First-principles data

## GeSi3C3Sn (space group P3m1)
GFN1-xTB (tight binding) results
DOS within ~0.2 eV of EF: 0.105 states/eV per atom

## ScSb (space group Fm-3m), on the lattice of ScAs
RPBE results
DOS within ~0.2 eV of EF: 0.175 states/eV per atom
average vF: 7.844 10⁵ m/s

## hexagonal CaCu5 (space group P6/mmm, no. 191)
RPBE results
DOS within ~0.2 eV of EF: 0.417 states/eV per atom

## tetragonal CuIn (space group P4/mmm, no. 123), input structure: Cmmm, No. 65
PBEsol results
DOS within ~0.2 eV of EF: 0.363 states/eV per atom
relative total energy (P4/mmm phase taken as zero): -2.22 meV atom⁻¹

## tetragonal Rb2Sn2H5Br (space group P4/mmm, no. 123), 4 GPa
rSCAN results
remark: doubtful
DOS within ~0.2 eV of EF: 0.070 states/eV per atom

## bcc Nb
PBEsol results
DOS within ~0.2 eV of EF: 1.465 states/eV per atom
average vF: 5.782 10⁵ m/s
temperature of fusion (T_fus): 2667 K
experiment: melting point = 2750 K (CRC Handbook value)

## tetragonal Sn2BiNbO6 (space group P4/mmm, no. 123)
MS2 results
DOS within ~0.2 eV of EF: 0.232 states/eV per atom

## NbWTe4 (space group P-6m2), -1% biaxial strain in the (0001) plane
rev-vdW-DF2 results
DOS within ~0.2 eV of EF: 0.635 states/eV per atom
E_strain: 2.453 meV atom⁻¹
mean biaxial stress (tension positive): -1.366 GPa

## Ta3NbC4 (space group Pmmm)
LAK results
remark: doubtful: the k-mesh, or the interpolation on it, may be too coarse
DOS within ~0.2 eV of EF: 0.294 states/eV per atom

## Mn6ZnGeC2 (space group P4/mmm), +1.5% uniaxial strain along [001]
LDA results
DOS within ~0.2 eV of EF: 0.853 states/eV per atom
spin polarisation in the vicinity of the Fermi level: -19.96 %
maximum site-projected spin moment: 1.643 μB
E_strain: 3.205 meV atom⁻¹
uniaxial stress (+ tensile, − compressive): 6.525 GPa

## tetragonal In (space group I4/mmm, no. 139), +3.6% biaxial strain parallel to (001), zero out-of-plane strain
PW91 results
DOS within ~0.2 eV of EF: 0.505 states/eV per atom
average vF: 13.12 10⁵ m/s

## HfNb3Si4 (space group Pm), +1.2% uniaxial strain along [100]
PBE results
DOS within ~0.2 eV of EF: 0.529 states/eV per atom
E_strain: 1.810 meV atom⁻¹
uniaxial stress (+ tensile, − compressive): 3.097 GPa